Computed values

ScGaAlN3 (Imm2) by DFT (PBE) (remark: without LO-TO splitting) -> ω_max(Γ) 617 cm-1
La2NiIn5Ga5 (I-4m2, tetragonal), +1.6% biaxial strain parallel to (001) by optB86b-vdW -> density of electronic states g(E) within roughly 0.4 eV on either side of the Fermi level 0.390 states/eV per atom
Pb5SnSe6 (P2/m, monoclinic), +0.8% biaxial strain parallel to (010) by DFT (r2SCAN) -> longest Sn bond length in the first coordination shell 3.062 Å
LaLu2TiO6 (P3m1, trigonal) by DFT (PBEsol) -> calculated electronic band gap 0.0 eV
tetragonal germanium oxide by DFT (r2SCAN) -> mean atomic volume 9 Å^3/atom; vs expt.: volume 9.22 Å³/atom (diffraction)
ScTaV2Re2 (Imm2, orthorhombic), external pressure of 12 GPa by DFT (PBEsol) -> lattice parameter along the a axis 4.987 Å, unit-cell parameter b 5.086 Å, cell length c 7.094 Å, crystal density 12.92 g/cm3, average nearest-neighbor distance 2.645 Å, shortest Re nearest-neighbour distance 2.512 Å
In5AlN6 (Cm, monoclinic) by DFT (PBEsol) -> ΔH_f -0.2 eV/atom
NiAs-type manganese monoselenide, -1% axial strain in the [1-100] direction by DFT (PBEsol) -> largest atomic spin magnetic moment 3.908 μB
Pb2ZrTiO6 (lead zirconate titanate 50/50) (P4mm, tetragonal) by DFT (PBEsol) -> mean atomic volume 13 Å^3/atom
HoNiSb (F-43m, cubic) by DFT (r2SCAN) -> density of electronic states g(E) within roughly 0.2 eV on either side of the Fermi level 2.098 states/eV per atom, Fermi velocity averaged over the Fermi surface 0.801 10⁵ m/s, spin polarization near E_F -89.01 %, largest atomic spin magnetic moment 3.732 μB
Au (gold) by DFT (PBE) -> single-crystal elastic constant C44 26.81 GPa, polycrystalline Poisson's ratio ν (Hill average) 0.436, polycrystalline longitudinal sound velocity 3.016 km s⁻¹, polycrystalline transverse sound velocity 1.014 km s⁻¹, Debye temperature from elastic constants 131.2 K; vs expt.: C44 42 GPa (fcc, 298 K), Poisson's ratio 0.42 (hard drawn), longitudinal speed of sound 3280 m/s, transverse speed of sound 1.2 km/s (polycrystal, 295 K), Debye temperature 178 K (fcc, 298 K, calorimetric)
La2MnCoSi2 (P-4m2, tetragonal), +1.2% axial strain in the [110] direction by DFT (PBEsol) (remark: doubtful) -> uniaxial stress (tension positive) 2.148 GPa
AlBN2 (P3m1, trigonal), +1.5% biaxial strain parallel to (0001) by PET-OMat-S (machine-learned potential) -> strain energy per atom 6.581 meV per atom, ⟨σ_∥⟩ (tension positive) 8.162 GPa
Pd (Fm-3m) by WC -> density of electronic states g(E) within roughly 0.2 eV on either side of the Fermi level 2.129 states/eV per atom, Fermi velocity averaged over the Fermi surface 2.971 10⁵ m/s
GeSiO4 (Cmmm, orthorhombic), +2.4% axial strain in the [100] direction by rigid-ion Morse (force field) -> mean atomic volume 9 Å^3/atom
Ta3SbSe10 (P4mm) by DFT (PBEsol) -> mean atomic volume 43 Å^3/atom
ScAlN2 (R-3m, rhombohedral) by DFT (r2SCAN) -> lattice parameter along the a axis 3.037 Å, cell length c 14.75 Å, crystal density 4.228 g/cm3, average nearest-neighbor distance 2.114 Å, shortest N nearest-neighbour distance 2.086 Å, longest N bond length in the first coordination shell 2.199 Å
InGaP2 (P3m1), -4.5% biaxial strain in the (0001) plane by DFT (PBEsol) -> strain energy per atom 49.35 meV per atom, ⟨σ_∥⟩ (tension positive) -8.239 GPa
TiO2 (titanium(IV) oxide) (P6_222, hexagonal) by mBJ -> calculated electronic band gap 4.3 eV; vs expt.: TiO2 (phase not stated): band gap 3.0 eV (298 K)
BiPd (P6_3/mmc, hexagonal) by DFT (r2SCAN) -> density of electronic states g(E) within roughly 0.2 eV on either side of the Fermi level 0.443 states/eV per atom, Fermi velocity averaged over the Fermi surface 9.119 10⁵ m/s
Be2Ir4GaAl (R-3m), +1.6% biaxial strain in the (0001) plane, other dimensions held by PET-OMat-S (machine-learned potential) -> strain energy per atom 10.31 meV per atom, ⟨σ_∥⟩ (tension positive) 7.871 GPa
Y2CNIBr, sheet by DFT (LDA) -> density of electronic states g(E) within roughly 0.2 eV on either side of the Fermi level 0.181 states/eV per atom
BiTaO4 (bismuth orthotantalate) (I4_1/amd, tetragonal), -1% axial strain in the [001] direction by DFT (PBEsol) -> mean transverse strain ε_trans 0.324 %
SnSiO4 (C222_1, orthorhombic) by DFT (PBEsol) (remark: doubtful) -> ΔH_f -2.1 eV/atom
ZnSnO2 (Pm, monoclinic), same cell size and shape as CdSnO2 by HSE06@PBE -> calculated lowest direct bandgap 2.042 eV
rock-salt HfN (Fm-3m), at 4 GPa by CHGNet 0.3.0 (machine-learned potential) -> mean atomic volume 11 Å^3/atom; vs expt.: HfN (Fm-3m) at ambient pressure: volume 11.53 Å³/atom (diffraction)
LiCd (Fd-3m, cubic), same cell size and shape as LiAl by DFT (PBEsol) -> K_0 76 GPa
CdZnC4N4S4 (I-4), +2.4% uniaxial strain along [001], other dimensions held by DFT (PBEsol) (remark: doubtful) -> effective mass of electrons 2.60 m0
MgCrB3O7 (Cmme) by PBE+U -> lattice parameter along the a axis 7.820 Å, unit-cell parameter b 11.88 Å, cell length c 4.492 Å
MoReS2Te2 (P-6m2) by PBE+D3(BJ) -> density of electronic states g(E) within roughly 0.2 eV on either side of the Fermi level 0.358 states/eV per atom
zinc-blende ZnS (F-43m), at 6 GPa by DFT (PBE) -> mean atomic volume 19 Å^3/atom; vs expt.: ZnS (F-43m) at ambient pressure: volume 19.84 Å³/atom (diffraction)
CuGaO2 (copper(I) gallium oxide) (Cmc2_1, orthorhombic), +1.6% axial strain in the [001] direction by rev-vdW-DF2 -> lattice parameter along the a axis 3.198 Å, unit-cell parameter b 5.815 Å, cell length c 10.16 Å, crystal density 5.812 g/cm3, average nearest-neighbor distance 1.891 Å, shortest Ga nearest-neighbour distance 1.838 Å; vs expt.: unstrained CuGaO2 (R-3m): density 6.034 g/cm³ (X-ray)